First-principles data

Boltzmann equation in PET-MAD, on a structure that the potential relaxed and DFT didn't predicts that HgCaO2 (space group R-3m) (temperature: 300, grain: 20) has a directionally averaged lattice contribution to the thermal conductivity at 300 K (MLFF + BTE) of 13.56 W/mK, a largest eigenvalue of the κl tensor at 300 K (MLIP + BTE) of 16.57 W/mK, a Boltzmann-transport lattice thermal conductivity κl along the poorest-conducting direction at 300 K from a machine-learned force field of 12.05 W/mK, a κL,max/κL,min at 300 K (MLIP, BTE) of 1.37, an isotropic average of κl at 300 K in the absence of isotopic disorder (MLFF-based Boltzmann transport calculation) of 13.77 W/mK and a MLIP-predicted mean relative line width of the phonon modes at 300 K from the Peierls-Boltzmann equation of 2.26 %.
phonons alone in r²SCAN, at 300 K predicts that Sc3Ti4Ge2N10 (space group P-3m1) (spin-orbit: if heavy) has an intrinsic (phonon-limited) resistivity ρ at 300 K of 39.18 μΩ cm and an electronic mean free path ℓ at T = 300 K from r²SCAN, with any spin–orbit coupling correction included of 4.7 nm.
r²SCAN+rVV10 gives Sn7Au6Si3P12 (space group Cmm2) a magnetic moment of 0.0 Bohr magnetons per atom.
r²SCAN gives Ir2TaLi (space group Fm-3m) a shear modulus of 114 GPa and a Young's modulus (Y) of 296 GPa.
r²SCAN predicts that Sn2Nd2Ca4CO (space group P4/mmm) has an average volume per atom of 24 Å3/atom.
r²SCAN+U predicts that Ba3Mn7O10 (space group Cmcm) has an average volume per atom of 14 Å3/atom.
r²SCAN gives Ga (space group Fm-3m) an average volume per atom of 18 Å3/atom. Experiment gives Ga (Cmcm) a volume of 18.63 Å³/atom (220 K, diffraction).
Eliashberg theory (on r²SCAN's linear response, with PBEsol's spin-orbit correction) predicts that Ir4B3 (space group Fmm2) (spin-orbit: if heavy) has a superconducting transition temperature from isotropic Eliashberg theory of 0.0 K, an anisotropic Migdal–Eliashberg critical temperature Tc (r²SCAN, SOC-corrected where applicable) of 0.0 K, an EPC constant λ of 0.26, an ω_log (r2SCAN, with any SOC correction) of 20.8 meV, a linear specific heat coefficient γel (r2SCAN, incl. any SOC correction) of 7.32 mJ/(mol K²) and a r2SCAN λ⟨ω²⟩ with spin-orbit correction where applied of 303 meV².